When GaAl2N3 (alloy, P63mc) is measured, the band gap is 4.87 eV (film, optical transmittance and reflectance). Calculations on GaAl2N3 [C222] (+1% biaxial strain in the (100) plane) with DFT (LDA) yield a calculated band gap of 3.17 eV.
Calculations on MgVPI [P4/mmm, #123] with PET-OMat-S (machine-learned potential) yield a formation energy of -0.05 eV/atom.
Measurements on unstrained LiGaO2 (Pna21) find a band gap of 5.6 eV (powder, optical band gap). Calculations on alpha-LiGaO2 (uniaxial strain ε = -1.5% along [0001]) with GW (G0W0@PBE) yield a calculated smallest direct gap of 6.291 eV.
With SevenNet-0 (machine-learned potential), we obtain for Fe3Co3Ni4 [P4mm, #99] (uniaxial strain ε = +1% along [001]) a volume of 10.9 Å³/atom.
With DFT (LDA), we obtain for Sr2OTe [R-3m, #166] a hole mass (harmonic mean over directions) of 0.365 m_e.
When unstrained TiO2 (P42/mnm) is measured, the volume is 10.40 Å³/atom (diffraction). Calculations on TiO2 [P3121, #152] (uniaxial strain ε = +0.5% along [11-20]) with DFT-r2SCAN yield a volume of 19.7 Å³/atom.
Calculations on Ca2MgPbGe2 [P-4m2, #115] (P-4m2 site ordering, fraction of unlike pairs = 33%) with r²SCAN+SOC yield a density of states within about 0.4 eV of the Fermi level of 0.247 states/eV per atom.
Calculations on Fe5Pt2Ni4Ag [Pmm2, #25] with MACE-MPA-0 (machine-learned potential) yield a lowest optical phonon at the zone centre (negative if imaginary) of 77.15 cm⁻¹.